compound & space group & case & measured & method & remark & result \\
\hline
V2N & P-3m1 & on the lattice of Ta2N & - & DFT-LDA & - & electronic density of states near the Fermi level (within about 0.2 eV) 0.623 states/eV per atom; mean Fermi speed 3.014 10⁵ m/s \\
BCNb$_{2}$ & R$\bar{3}$m, rhombohedral & - & - & SevenNet-l3i5 (machine-learned potential) & - & frequency of the lowest Γ-point optical mode (negative values denote imaginary frequencies) 187.0 1/cm \\
Ca$_{2}$HfO$_{6}$Zr & Fm$\bar{3}$m, cubic & - & - & DFT (PBEsol) & - & mean atomic volume 14 Å3/atom \\
CuLa$_{2}$S$_{6}$Ti & Fm$\bar{3}$m, cubic & - & - & DFT (PBEsol) & - & mean atomic volume 20 Å3/atom \\
InGa3N4 & P-4m2 & -1.2% biaxial strain in the (001) plane & In0.25Ga0.75N (alloy, wurtzite, P63mc): band gap = 2.71 eV (film, spectroscopic ellipsometry) & HSE06@PBE & - & theoretical energy band gap 2.0 eV \\
O$_{6}$Sr$_{2}$TiZr & Amm2, orthorhombic & - & - & DFT (PBEsol) & - & a-axis length 7.941 Å; lattice parameter b 5.729 Å; unit cell dimension c 5.792 Å; density 5.171 g cm⁻³; nearest-neighbor distance averaged over all atoms 2.063 Å \\
WS2 & - & sheet & - & DFT (PBEsol) & - & work function φ 5.6 eV \\
AgAuMgSn & F$\bar{4}$3m, cubic & - & - & r2SCAN meta-GGA & doubtful & mean Fermi speed 9.402 10⁵ m/s \\
GeIn$_{2}$O$_{7}$Si & Cm, monoclinic & - & - & r2SCAN meta-GGA & - & compression modulus 150 GPa \\
Rb4CoGe2O7 & P-1 & - & - & PBE+U & - & a-axis length 6.502 Å; lattice parameter b 7.352 Å; unit cell dimension c 7.431 Å \\
InGaAl2P4 & R3m & - & - & PET-OMAD-S (machine-learned potential) & - & mean atomic volume 22 Å3/atom \\
Ag$_{3}$InO$_{2}$ & Cmce, orthorhombic & - & - & DFT (PBEsol) & - & frequency of the lowest Γ-point optical mode (negative values denote imaginary frequencies) -37.17 1/cm \\